According to DFT-r2SCAN, NdIr2P2 [P4/nmm, tetragonal] has an atomic volume of 17 Å3/atom. According to r2SCAN+U, CoGa2O4 [Fd-3m, cubic] has an atomic volume of 10 Å3/atom. At the DFT-r2SCAN level, NdCdGa [P6_3mc, hexagonal] shows an atomic volume of 24 Å3/atom. At the r2SCAN+rVV10 level, BiScO4 [P2/c, monoclinic] shows an atomic volume of 12 Å3/atom. According to DFT-r2SCAN, Ba3BiN [P6_3/mmc, hexagonal] has an atomic volume of 34 Å3/atom. According to DFT-r2SCAN, PbSiO4 [P3_121, trigonal] has an atomic volume of 14 Å3/atom. At the r2SCAN+U level, CaFeF5 [P21/c] shows an atomic volume of 14 Å3/atom. As measured, it has a volume of 14.11 Å³/atom (diffraction). At the DFT-r2SCAN level, Sc(OH)3 [R-3] shows an atomic volume of 9 Å3/atom. At the r2SCANh level, Cu2CdSiS4 [Pmn21] shows an atomic volume of 19 Å3/atom. As measured, it has a volume of 19.24 Å³/atom (diffraction). At the DFT-r2SCAN level, C6Te2F12 [P2_1/c, monoclinic] shows an atomic volume of 15 Å3/atom. According to r2SCANh, LaPaSe4 [R-3m, rhombohedral] has an atomic volume of 28 Å3/atom. At the r2SCAN+U level, NiAlMo2O8 [P1, triclinic] shows an atomic volume of 10 Å3/atom. According to r2SCAN+rVV10, Pt2Te [Fm-3m, cubic] has an atomic volume of 20 Å3/atom. According to DFT-HSE06, Zn2GaO2N [Cmc2_1, orthorhombic] has an atomic volume of 12 Å3/atom. According to DFT-r2SCAN, ScAg5 [P-62m, hexagonal] has an atomic volume of 18 Å3/atom. According to DFT-r2SCAN, Hf3SiO [Cmcm, orthorhombic] has an atomic volume of 16 Å3/atom. At the DFT-r2SCAN level, Sc6O5 [C2/m, monoclinic] shows an atomic volume of 12 Å3/atom. At the DFT-r2SCAN level, Ti3GeC2 [P63/mmc] shows an atomic volume of 12 Å3/atom. At the r2SCAN+rVV10 level, In2BiTe [R-3m, rhombohedral] shows an atomic volume of 30 Å3/atom. At the rev-vdW-DF2 level, ordered MoTe0.5Se1.5 [P3m1, trigonal] shows an atomic volume of 22 Å3/atom. At the DFT-HSE06 level, HfMoN2 [Pnma] shows an atomic volume of 11 Å3/atom. According to r2SCAN+rVV10, Zr4AsTe5 [P3m1, trigonal] has an atomic volume of 27 Å3/atom. At the DFT-r2SCAN level, KAlSb4 [Pnma, orthorhombic] shows an atomic volume of 34 Å3/atom. According to DFT-PBEsol, Ni has an atomic volume of 10 Å3/atom. In the lab, it shows a volume of 10.94 Å³/atom (293 K, diffraction). According to r2SCANh, LaCO [C2/m] has an atomic volume of 17 Å3/atom. According to r2SCAN+rVV10, Cs2TiCl6 [Fm-3m, cubic] has an atomic volume of 29 Å3/atom. When it is measured, the volume is 29.64 Å³/atom (diffraction). At the DFT-r2SCAN level, Ta2MoOs [Fm-3m, cubic] shows an atomic volume of 16 Å3/atom. According to r2SCAN+rVV10, ordered ErTe0.5Se0.5 [R3m, rhombohedral] has an atomic volume of 25 Å3/atom. At the DFT-r2SCAN level, Sr2GaSbO6 [I4/m] shows an atomic volume of 12 Å3/atom. At the DFT-r2SCAN level, SrHgSn [P6_3mc, hexagonal] shows an atomic volume of 29 Å3/atom. At the r2SCAN+U+rVV10 level, BaCu(CO3)F2 [Pbcm, orthorhombic] shows an atomic volume of 12 Å3/atom. When it is measured, the volume is 12.48 Å³/atom (diffraction). According to r2SCAN+rVV10, Y3NiSn2 [Pnma, orthorhombic] has an atomic volume of 25 Å3/atom.